optB88-vdW gives indium bismuthide (space group #216) (-0.8% equibiaxial strain in (110)) (remark: doubtful) a density of states within about 0.2 eV of the Fermi level of 0.120 states/eV per atom.

DFT-PBE gives silver lithium oxide (AgLiO) (space group #123) a lattice constant a of 2.966 Å, a lattice constant c of 4.206 Å, a density of 5.872 g/cm³ and a mean distance to the nearest neighbour of 2.099 Å.

DFT (LDA) gives InGaSSe (space group P3m1) a mean electron mass of 0.09 electron masses.

MACE-MPA-0 (machine-learned potential) gives titanium orthosilicate (space group #5) (-1% equibiaxial strain in (010)) an energy relative to the unstrained cell of 0.849 meV/atom and a mean in-plane stress, positive in tension of -0.799 GPa.

DFT-r2SCAN predicts that bromellite (beryllium oxide) (+1% equibiaxial strain in (0001)) has an energy relative to the unstrained cell of 2.278 meV/atom and a mean in-plane stress, positive in tension of 5.225 GPa.

DFT-PBEsol gives δ-cesium lead iodide a volume of 44 Å³ per atom. In experiments on it, the volume is 47.46 Å³/atom (295 K, diffraction).

DFT-PBE gives MnCdZn2O4 (space group Pm) (on the lattice of MgCdZn2O4) a mean distance to the nearest neighbour of 2.021 Å and a mean distance from the Mn site to its 4 nearest neighbours of 2.010 Å.

revTPSS predicts that nickeline (NiAs) (space group P63/mmc) (remark: doubtful) has a mean Fermi velocity of 5.440 10⁵ m/s.

r2SCAN+D3(BJ) gives WMo3S4Se4 (space group P3m1) (-2% biaxial strain in the (0001) plane) a calculated band gap of 0.9 eV.

PET-OMat-S (machine-learned potential) gives ordered Ta₀.₈₇₅Nb₀.₁₂₅C (space group #12) (remark: without LO-TO splitting) a top optical phonon of 652 cm⁻¹.

GLLB-SC predicts that strontium zinc tungstate (space group #225) (external pressure of 2 GPa) has a calculated band gap of 4.9 eV.

DFT-PBEsol predicts that ordered Al₀.₇₅In₀.₂₅N (space group #139) has a lowest optical phonon at the zone centre (negative if imaginary) of 191.7 cm⁻¹.

DFT (LDA) gives RuPdNi2Ge4 (space group Pm) (+1% biaxial strain in the (001) plane) a density of states within about 0.2 eV of the Fermi level of 0.382 states/eV per atom.

DFT-PBEsol gives ordered Mg₀.₂₅Zn₀.₇₅Se (space group #6) a hole mass (harmonic mean over directions) of 0.307 m_e.

MACE-MPA-0 (machine-learned potential) predicts that indium gallium aluminum oxide (InGaAl₂O₆) (space group #146) has a lowest optical phonon at the zone centre (negative if imaginary) of 149.6 cm⁻¹.

DFT-PBE predicts that GaO (space group R3m) has a density of states within about 0.4 eV of the Fermi level of 0.341 states/eV per atom.

PBE+D3(BJ) predicts that WMoS2Se2 (space group P-6m2) (-1% uniaxial strain along [1-100]) (remark: without LO-TO splitting) has a top optical phonon of 426 cm⁻¹.

GFN1-xTB (tight binding) predicts that MoSSe (space group #187) (shear strain of +6.75% between the [112̄0] and [11̄00] directions) has a mean electron mass of 0.84 electron masses.

SevenNet-0 (machine-learned potential) gives intermetallic NbMnFe₄ (space group #186) a bulk modulus of 143 GPa.

DFT-PBEsol predicts that gallium aluminum antimonide (GaAl₂Sb₃) (space group #44) has a density of 4.652 g/cm³, a mean distance to the nearest neighbour of 2.656 Å, a lattice constant a of 4.355 Å, a lattice constant b of 13.05 Å, a lattice constant c of 6.143 Å and a mean distance from the Sb site to its 4 nearest neighbours of 2.664 Å.

PET-OMat-S (machine-learned potential) gives tin indium selenide (SnIn₂Se₄) (space group #119) a volume of 27 Å³ per atom.

DFT-PBEsol gives ordered Cd₀.₅Mg₀.₅F₂ (space group #65) an energy of formation of -2.8 eV per atom.

DFT-PBEsol predicts that CsCl-type cobalt monosilicide (space group #221) has a volume of 10 Å³ per atom.

CHGNet 0.3.0 (machine-learned potential) predicts that Ga₃AsP₂O₁₂ (space group #5) has a volume of 14 Å³ per atom.

DFT (LDA) predicts that niobium platinum sulfide (NbPtS₄) (space group #12) has a volume of 18 Å³ per atom.

DFT (LDA) gives cubic perovskite NaMoO₃ a density of 4.994 g/cm³, a mean distance to the nearest neighbour of 2.065 Å, a lattice constant a of 3.815 Å and a mean distance from the Mo site to its 6 nearest neighbours of 1.907 Å.

DFT-PBEsol predicts that lutetium pyrosilicate (space group #227) has a hole mass (harmonic mean over directions) of 1.317 m_e, a shear modulus (Hill average) of 146.3 GPa, a Young's modulus (Hill average) of 365.8 GPa, an elastic constant C11 of 455.9 GPa and an elastic constant C12 of 138.7 GPa. Measurements on Lu2Si2O7 (beta (type C), C2/m) find a Young's modulus of 198 GPa (ceramic, 300 K, nanoindentation).

DFT-r2SCAN gives GeV₄C₄Sn (space group #156) a calculated band gap of 0.0 eV.

DFT-PBE gives chalcopyrite ZnGeSb₂ (space group #122) a volume of 30 Å³ per atom.

PET-MAD-S 1.6 (machine-learned potential) predicts that zirconium (space group #225) has a shear modulus (Hill average) of 16.72 GPa, a Young's modulus (Hill average) of 46.58 GPa, an elastic constant C11 of 75.60 GPa, an elastic constant C12 of 71.01 GPa, an elastic constant C44 of 45.31 GPa and a Poisson's ratio (Hill average) of 0.393. In experiments on Zr (P63/mmc), the shear modulus is 36.4 GPa (single crystal, Hill average of measured single-crystal constants), the Young's modulus is 95 GPa (298 K, commercial purity) and the Poisson's ratio is 0.332 (single crystal, Hill average of measured single-crystal constants).

MACE-MPA-0 (machine-learned potential) predicts that a two-dimensional structure of copper tin oxide (CuSn₃O₄) (uniaxial ΔL/L_0 = +3% along the in-plane direction orthogonal to a shortest lattice vector) has an energy relative to the unstrained cell of 5.836 meV/atom and a uniaxial stress, positive in tension of 1.673 N/m.

DFT-PBEsol predicts that tin titanium oxide (SnTiO₃) (space group #38) (external pressure of 5 GPa) (remark: doubtful) has a shortest distance from Sn to its first shell of neighbours of 2.201 Å.